First-principles data

| Formula | Space group | Theory | Remark | Result | measured |
|---|---|---|---|---|---|
| ordered In0.5Ga0.5P | Pmc2_1 | HSE | - | calculated least direct gap 1.81 eV; density 4.46 g/cm³; energy above competing phases 25 meV/atom | In0.5Ga0.5P (alloy, F-43m): band gap = 1.9 eV (298 K, direct, random alloy (disordered Ga/In)) |
| famatinite Ga0.75Al0.25As | - | HSE | - | calculated least direct gap 1.70 eV; calculated band gap with spin-orbit coupling 1.59 eV | Ga0.75Al0.25As (alloy, F-43m): band gap = 1.81 eV (film, 300 K, direct, reflectivity) |
| Cu3NbPo4 | P-43m | r2SCANh | - | calculated least direct gap 1.87 eV; density 8.17 g/cm³; energy above competing phases -43 meV/atom | - |
| BiPO4 (bismuth(III) phosphate) | P2_1/m | r2SCAN+rVV10 | - | calculated least direct gap 4.71 eV | - |
| Ag2PdCl4 (silver tetrachloropalladate) | P4/ncc | r²SCAN | - | calculated least direct gap 1.03 eV | - |
| CsIr(SO4)2 | P-1 | HSE | - | calculated least direct gap 4.19 eV; calculated band gap with spin-orbit coupling 4.06 eV; density 4.72 g/cm³; energy above competing phases -26 meV/atom | - |
| ordered InSb0.75As0.25 | P-43m | HSE | - | calculated least direct gap 0.23 eV; calculated band gap with spin-orbit coupling 0.00 eV | - |
| Li2SrO2 | P-3m1 | HSE | - | calculated least direct gap 5.97 eV; calculated band gap with spin-orbit coupling 5.79 eV; density 3.72 g/cm³; energy above competing phases 71 meV/atom | - |
| TiScYCaO6 | Pc | HSE | - | calculated least direct gap 4.83 eV; calculated band gap with spin-orbit coupling 4.83 eV | - |
| BiMgTaO6 | P-421m | HSE | - | calculated least direct gap 1.80 eV | - |
| Cu3VSe4 | Pmn21 | r²SCAN | - | calculated least direct gap 0.40 eV | - |
| calcite-type gallium borate | - | HSE | - | calculated least direct gap 6.24 eV; calculated band gap with spin-orbit coupling 6.24 eV; density 4.98 g/cm³; energy above competing phases -8 meV/atom | - |
| V3O7 (trivanadium heptoxide) | C2/c | HSE | - | calculated least direct gap 1.87 eV | - |
| NdSb5O12 | R-3m | HSE | 4f levels left out | calculated least direct gap 4.94 eV | - |
| SnIn2Se | I-42d | HSE | - | calculated least direct gap 0.13 eV; calculated band gap with spin-orbit coupling 0.00 eV | - |
| CsSeH (cesium hydrogen selenide) | Cmc2_1 | HSE | - | calculated least direct gap 3.83 eV; calculated band gap with spin-orbit coupling 3.73 eV; density 3.58 g/cm³; energy above competing phases 11 meV/atom | - |
| delafossite CuLaO2 | R-3m | HSE | - | calculated least direct gap 3.97 eV; density 5.39 g/cm³; energy above competing phases -38 meV/atom | - |
| CdSiAs2 (cadmium silicon arsenide) | Pna2_1 | HSE | - | calculated least direct gap 1.56 eV | CdSiAs2 (chalcopyrite, I-42d): band gap = 1.55 eV |
| Ca10As2S7 | Cmc2_1 | HSE | - | calculated least direct gap 1.44 eV; calculated band gap with spin-orbit coupling 1.43 eV | - |
| V2O5 (vanadium(V) oxide) | C2 | HSE | - | calculated least direct gap 2.80 eV; density 2.44 g/cm³; energy above competing phases -39 meV/atom | V2O5 (Pmmn): smallest direct gap = 2.3 eV (powder, diffuse reflectance); V2O5 (rhombic, Pmmn): density = 3.357 g/cm³ (291 K) |
| SnThLi3As3 | R-3m | HSE | - | calculated least direct gap 0.76 eV | - |
| V2Gd2O2Se3 | P6_3/mmc | HSE | - | calculated least direct gap 2.78 eV; calculated band gap with spin-orbit coupling 2.61 eV | - |
| W3Te4Se2 | C2/c | HSE | - | calculated least direct gap 1.56 eV; calculated band gap with spin-orbit coupling 1.15 eV | - |
| Na3OHTe | R3m | HSE | - | calculated least direct gap 3.20 eV | - |